Calculated properties

fluorite-type LaH$_{2}$ in Fm-3m, +1% biaxial strain parallel to (001), zero out-of-plane strain / r²SCAN / DOS near E$_{F}$ (about ±0.2 eV): 0.310 states/eV per atom / average v$_{F}$: 5.266 10⁵ m/s / isotropically averaged Drude plasma energy: 3.917 eV / intraband plasma energy for polarisation parallel to the basal plane: 3.896 eV / free-carrier plasma energy in the c direction: 3.959 eV / orientationally averaged ρλ figure of merit: 17.59 10⁻¹⁶ Ω m² [observed: LaH2 (Fm-3m): plasma energy 3.88 eV (film, ellipsometry)]
wurtzite SiC, (10-10) in-plane biaxial strain of -2.25% / EDIP (force field) (remark: without LO-TO splitting) / highest-frequency Γ mode without LO–TO splitting: 1109 1/cm [observed: unstrained SiC (3-layer polytype, F-43m): highest zone-centre phonon 795 cm⁻¹ (Raman)]
ordered Mg$_{0.5}$Zn$_{0.5}$Te in P-4m2, (001) in-plane biaxial strain of +0.5% / PBE+D3 / calculated direct band gap: 1.484 eV
ZnO in F-43m, under 12 GPa / r²SCAN / average electron effective mass: 0.19 mₑ [observed: ZnO (wurtzite, P63mc) at ambient pressure: electron mass 0.24 m_e]
ordered Sc$_{0.5}$In$_{0.5}$N in P4/mmm / GGA-PBEsol / average electron effective mass: 0.12 mₑ
antifluorite Na2Se in Fm-3m, +3% biaxial strain in the (001) plane, other dimensions held / SevenNet-0 (machine-learned potential) / strain-induced change in total energy: 7.938 meV/atom / mean biaxial stress (tension positive): 1.457 GPa
B11 ZrAg in P4/nmm, +3.6% uniaxial strain along [110], other dimensions held / GGA-PBEsol / λ$_{ep}$: 0.286 / electron mean free path λ (300 K): 8.247 nm
Ge2SiC in P-4m2, +3% biaxial strain in the (001) plane, other dimensions held / r²SCAN+rVV10 / DOS near E$_{F}$ (about ±0.2 eV): 0.043 states/eV per atom / strain-induced change in total energy: 23.45 meV/atom / mean biaxial stress (tension positive): 7.146 GPa
KLiTe in P4/nmm, under 1 GPa / GGA-PBEsol / atomic volume: 27.7 Å³/atom [observed: KLiTe (P4/nmm) at ambient pressure: volume 30.12 Å³/atom (diffraction)]
zinc-blende ZnS in F-43m, -1% uniaxial strain along [110] / r²SCAN / direction-averaged hole mass m$_{h}$ (harmonic mean): 0.399 mₑ / strain-induced change in total energy: 0.625 meV/atom / uniaxial stress (tension positive): -0.956 GPa [observed: unstrained ZnS (zincblende, F-43m): hole mass 0.59 m_e (300 K)]
LiGa in Fd-3m / r²SCAN (remark: doubtful) / DOS near E$_{F}$ (about ±0.4 eV): 0.092 states/eV per atom
Al in Fm-3m, -2% uniaxial strain along [001] / r²SCAN / atomic volume: 15.8 Å³/atom [observed: unstrained Al (Fm-3m): volume 16.41 Å³/atom (diffraction)]
L12 AgPt$_{3}$ in Pm-3m / TPSS / atomic volume: 15.6 Å³/atom [observed: volume 14.83 Å³/atom (diffraction)]
Ti$_{2}$AlN MAX phase, under 5 GPa / GGA-PBEsol / DOS near E$_{F}$ (about ±0.2 eV): 0.448 states/eV per atom
zinc-blende GaP in F-43m, +1.2% biaxial strain in the (001) plane / PBE+D3(BJ) / atomic volume: 20.8 Å³/atom [observed: unstrained GaP (F-43m): volume 20.24 Å³/atom (diffraction)]
rock salt InTe, under 1.5 GPa / r²SCAN / atomic volume: 29.3 Å³/atom [observed: InTe (Fm-3m) at ambient pressure: volume 29.22 Å³/atom (diffraction)]